{"formula": "body-centered cubic nickel", "xc": "SevenNet-l3i5 (machine-learned potential)", "mean atomic volume [Å³ per atom]": 10.9, "experimental value": "Ni (Fm-3m): volume = 10.94 Å³/atom (293 K, diffraction)"}
{"formula": "MgCd5Se3Te3", "sg": "Pm", "xc": "HSE12s", "calculated E_g^dir [eV]": 1.383}
{"formula": "Lu2Cu2SrPbS6", "sg": "Amm2", "case": "-1.5% uniaxial strain along [100]", "xc": "PBEsol", "m_e* [m_e]": 0.63}
{"formula": "MgHfNbC", "sg": "P2/m", "xc": "r2SCAN+SOC", "heat of formation [eV atom⁻¹]": -0.45}
{"formula": "WHf3S4Se4", "sg": "R3m", "xc": "r²SCAN", "average DOS within approximately ±0.4 eV of the Fermi level [states/eV per atom]": 0.377}
{"formula": "CaGeCl4", "sg": "C2/m", "xc": "rev-vdW-DF2", "m_e* [m_e]": 0.68}
{"formula": "Ga4NP2As", "sg": "Cm", "xc": "SOGGA", "mean atomic volume [Å³ per atom]": 18.0}
{"formula": "Ti2Cu3Ni", "sg": "Cmmm", "case": "on the lattice of Ti2Cu3Al", "xc": "PBEsol", "mean nearest-neighbour distance [Å]": 2.514, "average of the 8 shortest interatomic distances from the Ni site [Å]": 2.508}
{"formula": "IrC6N6H3", "sg": "P-31m", "xc": "DD-RSH-CAM", "calculated E_gap [eV]": 9.30}
{"formula": "C6HF2N3O6", "sg": "C2", "xc": "r2SCAN+rVV10", "heat of formation [eV atom⁻¹]": -0.28}
{"formula": "URe2", "sg": "Fd-3m", "xc": "PBEsol", "ρ_calc [g/cm^3]": 19.13, "mean nearest-neighbour distance [Å]": 2.809, "unit-cell parameter a [Å]": 7.512, "average of the 6 shortest interatomic distances from the Re site [Å]": 2.656}
{"formula": "Ti3Ir", "sg": "Immm", "xc": "PBEsol", "average DOS within approximately ±0.2 eV of the Fermi level [states/eV per atom]": 1.044, "average Fermi velocity [10⁵ m/s]": 2.814, "G_H [GPa]": 82.14, "modulus of elasticity (Hill average) [GPa]": 212.9, "energy relative to the Pm-3n phase [meV/atom]": 9.86, "VRH Poisson's ratio": 0.296}
{"formula": "Rh2Pd3", "sg": "R-3m", "case": "+1.6% uniaxial strain along [1-100]", "xc": "r²SCAN", "average DOS within approximately ±0.2 eV of the Fermi level [states/eV per atom]": 1.651, "total energy per atom referenced to zero strain [meV/atom]": 2.325, "uniaxial normal stress (compression negative) [GPa]": 3.391}
{"formula": "Li5NBr2", "sg": "Immm", "xc": "PET-OMAD-S+D3(BJ) (machine-learned potential)", "heat of formation [eV atom⁻¹]": -1.15}
{"formula": "Sr2CdSeO6", "sg": "Fm-3m", "xc": "SevenNet-0 (machine-learned potential)", "remark": "without LO-TO splitting", "highest optical phonon frequency at Γ [cm-1]": 686}
{"formula": "ZnHfO3", "sg": "R-3", "case": "at 6 GPa", "xc": "HSE06@PBE", "calculated E_gap [eV]": 6.02}
{"formula": "C3IN", "sg": "P2_1/m", "xc": "vdW-DF-C09", "remark": "doubtful: it relaxed to a cell whose proportions differ from the given one's by over 8%", "m_e* [m_e]": 0.65}
{"formula": "RbMgBiCl6", "sg": "P312", "xc": "HSE06", "calculated E_g^dir [eV]": 5.117, "median optical transition energy E_med [eV]": 10.04}
{"formula": "ordered SnSe0.25S0.75Te", "sg": "Cm", "case": "+1.2% shear strain between [010] and [100]", "xc": "vdW-DF-cx", "average DOS within approximately ±0.4 eV of the Fermi level [states/eV per atom]": 0.254}
{"formula": "Y6SiC2I6", "sg": "C2/m", "xc": "SevenNet-l3i5+D3(BJ) (machine-learned potential)", "heat of formation [eV atom⁻¹]": -1.26}
{"formula": "ordered Ta8Al0.5Ga0.5", "sg": "C2/m", "xc": "r²SCAN", "distance from aluminum to the closest atom in its first coordination shell [Å]": 2.837, "largest Al–ligand distance in the first coordination shell [Å]": 3.415}
{"formula": "InGaPSb", "sg": "P-4m2", "xc": "PBEsol", "unit-cell parameter a [Å]": 4.220, "lattice constant c [Å]": 12.07, "ρ_calc [g/cm^3]": 5.213, "mean nearest-neighbour distance [Å]": 2.539}
{"formula": "ordered Ge1.5Si1.5N4", "sg": "R3", "case": "-1.5% uniaxial strain along [0001]", "xc": "evGW@r2SCAN", "calculated E_gap [eV]": 5.55}
{"formula": "ScAg2Zn", "sg": "Fm-3m", "xc": "r²SCAN", "C44 [GPa]": 42.66, "VRH Poisson's ratio": 0.393}
{"formula": "CaWS4", "sg": "P2/c", "xc": "PBEsol", "calculated E_gap [eV]": 0.21}
{"formula": "ScB3N4", "sg": "Cm", "xc": "HSE06", "m_e* [m_e]": 0.78}
{"formula": "C6H6N4O2", "sg": "P-1", "case": "at 2 GPa", "xc": "rVV10", "calculated E_g^dir [eV]": 2.331}
{"formula": "POCl3", "sg": "Pmn2_1", "case": "at 1.5 GPa", "xc": "rev-vdW-DF2", "threshold energy for strong absorption (10 per micrometer) [eV]": 5.106, "reflectivity at 589 nm [%]": 8.882, "refractive index at 589 nm": 1.849, "589 nm extinction coefficient": 0.000, "refractive index at 193 nm": 2.194, "193 nm extinction coefficient": 0.444}
{"formula": "BeSe2", "sg": "Pa-3", "case": "at 2 GPa", "xc": "HSE06", "calculated E_g^dir [eV]": 1.566, "enthalpy relative to the Pnnm phase [meV/atom]": -30.41}
{"formula": "Co2PtNi", "sg": "Amm2", "case": "-4.5% biaxial strain in the (100) plane, other dimensions held", "xc": "PBEsol", "max. atomic spin moment m_s [μB]": 1.759, "total energy per atom referenced to zero strain [meV/atom]": 101.7}
{"formula": "GdKSe2", "sg": "R-3m", "case": "on the lattice of GdTlSe2", "xc": "PBEsol", "C44 [GPa]": 25.14, "max. atomic spin moment m_s [μB]": 6.776, "VRH Poisson's ratio": 0.250, "longitudinal sound speed in the polycrystalline material [km/s]": 3.748, "transverse sound velocity v_t of the polycrystalline aggregate [km/s]": 2.164, "Debye temperature derived from elastic moduli [K]": 234.7}
{"formula": "Sc4TeS2", "sg": "Cmcm", "case": "+0.5% biaxial strain in the (010) plane", "xc": "r²SCAN", "average DOS within approximately ±0.4 eV of the Fermi level [states/eV per atom]": 0.576, "total energy per atom referenced to zero strain [meV/atom]": 0.368, "avg. in-plane stress (+ = tension) [GPa]": 0.582}